Calculated properties

Crystal & Symmetry & Case & Functional & Remark & Result & experimental value \\
\hline
Cd$_5$S$_2$Se$_2$Te$_2$Zn & Cm & - & rev-vdW-DF2 & - & mean electron mass 0.06 m_e & - \\
S$_2$Sc$_2$Te & P-3m1 & - & PET-OMat-S (machine-learned potential) & - & lowest optical phonon at the zone centre (negative if imaginary) 70.15 cm⁻¹; mean lattice thermal conductivity at 300 K 1.260 W/(m K); lattice thermal conductivity across the c axis at 300 K 1.220 W/(m K); lattice thermal conductivity along the c axis at 300 K 1.341 W/(m K); mean lattice thermal conductivity at 300 K with a single isotope of each element 1.265 W/(m K) & - \\
AsNY$_2$ & P4/mmm & - & optB88-vdW & - & energy of formation -1.36 eV/atom & - \\
Ni$_2$RuW & I4/mmm & - & r2SCAN+rVV10 & - & density of states within about 0.2 eV of the Fermi level 1.049 states/eV per atom; mean Fermi velocity 2.526 10⁵ m/s & - \\
PtRh$_2$Zn & I4/mmm & - & PBEsol & - & mean Fermi velocity 1.952 10⁵ m/s; shear modulus (Hill average) 95.83 GPa; Young's modulus (Hill average) 254.2 GPa; elastic constant C11 328.3 GPa; elastic constant C12 193.9 GPa; elastic constant C13 205.0 GPa & - \\
GaInS$_3$TeZn & P1 & - & evGW@r2SCAN & - & calculated band gap 2.80 eV & - \\
AsNaZn & P6$_3$/mmc & - & MS2 & - & calculated smallest direct gap 0.699 eV & - \\
ordered Mg$_{0.25}$Hg$_{0.75}$S$_{0.75}$Te$_{0.25}$ & Pmn2$_1$ & - & PET-OMat-S+D3(BJ) (machine-learned potential) & - & shear modulus (Hill average) 12.50 GPa; Young's modulus (Hill average) 34.66 GPa; Poisson's ratio (Hill average) 0.386; longitudinal speed of sound in a polycrystal 3.217 km/s; transverse speed of sound in a polycrystal 1.386 km/s; elastic Debye temperature 155.2 K & - \\
GaHfNiPt & P-6m2 & - & PET-OMat-S (machine-learned potential) & - & energy of formation -0.79 eV/atom & - \\
Mn2FeIn & F-43m & - & HSE06 & not the ground state; doubtful & energy of formation 0.14 eV/atom & - \\
F$_3$HLi$_4$ & Pm-3m & - & LDA & - & volume 7.6 Å³/atom & - \\
MgSe & F-43m & constrained to the MgPo lattice & r2SCAN & - & mean distance to the nearest neighbour 2.883 Å; mean distance from the Se site to its 4 nearest neighbours 2.883 Å & - \\
Ag$_2$Zn & I4/mmm & - & r2SCAN & - & lowest optical phonon at the zone centre (negative if imaginary) 90.80 cm⁻¹ & - \\
cubic Ca$_2$Sn & Fm-3m & +1% [001] uniaxial strain & PBEsol+SOC & - & calculated band gap 0.51 eV & unstrained Ca2Sn (PbCl2 type, Pnma): band gap 0.9 eV \\
antifluorite SiSr$_2$ & - & +0.8% equibiaxial strain in (001) & PBEsol & - & volume 36.0 Å³/atom & unstrained SiSr2 (Pnma): volume 33.35 Å³/atom (diffraction) \\
BaHSb & R3m & - & PET-MAD-S 1.6 (machine-learned potential) & - & shear modulus (Hill average) 15.49 GPa; Young's modulus (Hill average) 39.10 GPa; elastic constant C11 47.26 GPa; elastic constant C12 15.06 GPa; elastic constant C13 21.16 GPa; elastic constant C33 37.64 GPa & - \\
AgAu$_2$Cu$_9$ & P-3m1 & - & MACE-MPA-0 (machine-learned potential) & - & shear modulus (Hill average) 45.39 GPa; Young's modulus (Hill average) 121.9 GPa; elastic constant C11 205.9 GPa; elastic constant C12 98.38 GPa; elastic constant C13 83.56 GPa; elastic constant C33 218.9 GPa & - \\
ordered Na$_{0.75}$Li$_{0.25}$H & Pm-3m & - & PBEsol & - & density 1.325 g/cm³; mean distance to the nearest neighbour 2.322 Å; lattice constant a 4.644 Å; mean distance from Li to its 6 nearest neighbours 2.322 Å; mean distance from Na to its 6 nearest neighbours 2.322 Å & - \\
Hf2Cu2Si2AsP & P4mm & - & HSE06 & without LO-TO splitting & top optical phonon 325 cm-1 & - \\
ordered In$_{0.5}$Ga$_{0.5}$P$_{0.5}$Sb$_{0.5}$ & P3m1 & -3% equibiaxial strain in (0001), other strain components zero & r2SCAN & - & calculated band gap 0.00 eV & - \\
Ga$_2$PoS$_4$ & I4/m & +3.6% equibiaxial strain in (001) & HSE06 & - & calculated band gap 2.61 eV & - \\
GeNi$_2$ & P6$_3$/mmc & -1% equibiaxial strain in (0001) & r2SCAN & - & strain normal to the (0001) plane 0.744 % & - \\
Ba$_6$HfO$_8$ & Fm-3m & - & GW (G0W0 from r2SCAN) & - & calculated band gap 3.74 eV & - \\
ordered Al$_{3.5}$Ga$_{0.5}$CO$_4$ & Cm & - & r2SCAN & - & highest zone-centre vibration of the computed cell 910.5 cm⁻¹; energy of mixing from Al4CO4 and Ga4CO4 in the Cmc21 structure 1.367 meV/atom & - \\